Calculated properties

At the r2SCAN level, YbPd₃B (Pm3̄m, #221) shows a cell volume per atom of 15.6 Å³ per atom. Experimentally, YbPd3B (Pm-3m) has a volume of 13.66 Å³/atom (diffraction).
According to r2SCAN+U+rVV10, TlMnBr2F (P4/mmm) has a cell volume per atom of 24.1 Å³ per atom.
According to r2SCAN+rVV10, C₈H₈I₂NO₂Rh (P1̄, #2) has a cell volume per atom of 14.1 Å³ per atom. In experiments on it, the volume is 14.70 Å³/atom (150 K, diffraction).
At the r2SCAN level, La₂Ni₄ZnSb₃ (P4̄m2, #115) shows a cell volume per atom of 19.3 Å³ per atom.
According to r2SCAN+rVV10, C₉H₁₀N₂S₂ (P1̄, #2) has a cell volume per atom of 10.6 Å³ per atom. Experiment gives it a volume of 11.34 Å³/atom (295 K, diffraction).
According to r2SCAN+rVV10, RbCr₂Se₄ (C2/m, #12) has a cell volume per atom of 26.2 Å³ per atom.
According to r2SCAN, BaCa5Mg6 (Cmmm) has a cell volume per atom of 33.0 Å³ per atom.
According to r2SCAN+rVV10, TiTe₅ (Cm, #8) has a cell volume per atom of 30.8 Å³ per atom.
According to r2SCAN, Mg2NiP (Amm2) has a cell volume per atom of 16.1 Å³ per atom.
According to r2SCAN+rVV10, Y₂Sc₂BiSb (I4mm, #107) has a cell volume per atom of 26.2 Å³ per atom.
According to r2SCAN, YbCoGe₂ (Cmcm, #63) has a cell volume per atom of 17.5 Å³ per atom.
At the r2SCAN level, Li₂NbCl₆ (Pnnm, #58) shows a cell volume per atom of 22.3 Å³ per atom.